DFT results

* rhombohedral TaS<sub>2</sub> (R-3m), (0001) biaxial strain, ε = -0.8%: HSE06+D3(BJ) (remark: without LO-TO splitting) highest phonon wavenumber at q = 0 (without LO–TO splitting) 406 cm⁻¹; vs expt.: unstrained TaS2 (2H, P63/mmc): highest zone-centre phonon 400 cm⁻¹ (Raman spectroscopy)
* orthorhombic Cd<sub>3</sub>BeSeTe<sub>3</sub> (Pmm2): GGA-PBEsol harmonic average of the effective mass of holes over crystal directions 0.196 m_0, G<sub>VRH</sub> 18.28 GPa, Hill Young's modulus E<sub>H</sub> 48.61 GPa, Voigt-Reuss-Hill Poisson ratio ν<sub>VRH</sub> 0.330, longitudinal wave speed c<sub>L</sub> in a polycrystal 3.543 km/s
* tetragonal SrCa<sub>2</sub>Si (P4/mmm), cell parameters taken from SrCa<sub>2</sub>Ga: HSE12s density of electronic states g(E) within roughly 0.2 eV on either side of the Fermi level 0.816 states/eV per atom, average band velocity magnitude at E<sub>F</sub> 3.927 10⁵ m/s
* monoclinic La<sub>2</sub>LuY<sub>3</sub>Bi<sub>6</sub> (C2/m): r2SCAN+SOC density of electronic states g(E) within roughly 0.4 eV on either side of the Fermi level 0.166 states/eV per atom, E<sub>mix</sub> (ref. LaYBi<sub>2</sub> and LuYBi<sub>2</sub>, both R-3m) 11.38 meV/atom
* orthorhombic CaYbCo<sub>4</sub>Ge<sub>4</sub> (Cmmm): HSE calculated bandgap energy 0.00 eV
* Cd3Hg3S2Se4 (P-3m1): HSE density of electronic states g(E) within roughly 0.4 eV on either side of the Fermi level 0.239 states/eV per atom
* tetragonal Au<sub>2</sub>InAlSe<sub>4</sub> (I-4): PET-MAD-S 1.6 (machine-learned potential) volume per atom 25.7 A^3/atom
* C15 TaV<sub>2</sub>: r2SCAN-L density of electronic states g(E) within roughly 0.4 eV on either side of the Fermi level 1.484 states/eV per atom